Calculated properties

Cr6AlSi (Pm-3, #200) | PBE | cell volume per atom: 12 Å³/atom
EuMg2Sb2 (P-3m1), at 6 GPa | PET-OMat-S (machine-learned potential) | cell volume per atom: 26 Å³/atom; vs lab value: EuMg2Sb2 (P-3m1) at ambient pressure: volume = 29.49 Å³/atom (diffraction)